- cubic sodium thioantimonate: DFT (PBEsol) volume 23 Å^3/atom; vs observed: Na3SbS4 (P-421c): volume 23.39 Å³/atom (diffraction)
- SnGeSi₂O₈ (space group C2), +2% uniaxial strain along [100]: DFT (PBE) volume 16 Å^3/atom